Computed values

Calculations on SnV3O9 in Cc with r2SCAN+U yield a magnetisation of 0.055 T.
Calculations on Re3B in Cmcm, #63 with DFT (r2SCAN) yield a calculated band gap with spin-orbit coupling of 0.00 eV. As measured, it has a band gap of 0 eV (a metal, no gap).
With r2SCAN shifted to the HSE06 gap, we obtain for ZnCN2 in I-42d, #122 a refractive index at 589 nm (across c) of 1.73 and a refractive index at 589 nm (along c) of 2.23.
With DFT (r2SCAN), we obtain for WC-type HfS in P-6m2 an absorption of a small sphere in water (400 to 700 nm) of 11 μm²/μm³ and an absorption of a small sphere in water (700 to 1350 nm) of 2.9 μm²/μm³.